According to HSEsol, the (100) face of Sc$_{4}$SiSe$_{3}$ in #139 (d$_{slab}$ = 13.5 Å) has a calculated bandgap energy of 0.00 eV. According to OFR2, VTeSe4 in P-1 has an electronic density of states near the Fermi level (within about 0.4 eV) of 0.406 states/eV per atom. At the r²SCAN level, magnesium metagermanate ilmenite shows a volume per atom of 9.7 Å3/atom. As measured, MgGeO3 (R-3) has a volume of 9.67 Å³/atom (diffraction). According to HSE, Fe$_{3}$PdNi$_{6}$ in #11 (remark: doubtful: it includes the strain energy of another functional's geometry) has a formation enthalpy of -0.14 eV/atom. At the GGA-PBEsol level, β-Mn-type Pd$_{3}$Ag$_{2}$S shows an electronic density of states near the Fermi level (within about 0.4 eV) of 0.341 states/eV per atom. According to HSE, O substituting for F (next to 1 Ga) in MgAg2GaF7 in Imma (1 in 28) has a calculated width of the largest electronic gap close to E$_{F}$ of 1.767 eV, a calculated energy separation between the highest filled and lowest empty states of 1.595 eV, a total magnetic moment per cell of 1 μ_B and a largest local magnetic moment (spin contribution) of 0.455 μ_B. According to GGA-PBEsol, the (100) surface of PdAuAgIn in I-4m2 (4.2 Å film) has a workfunction of 4.54 eV. According to HSE, Rh$_{2}$Co$_{5}$RuNi$_{4}$ in #8 (remark: doubtful: it includes the strain energy of another functional's geometry) has an enthalpy of mixing ΔH$_{mix}$ from the Amm2 end members RhCo$_{3}$Ni$_{2}$ and RhRu$_{3}$Ni$_{2}$ of -52.37 meV per atom.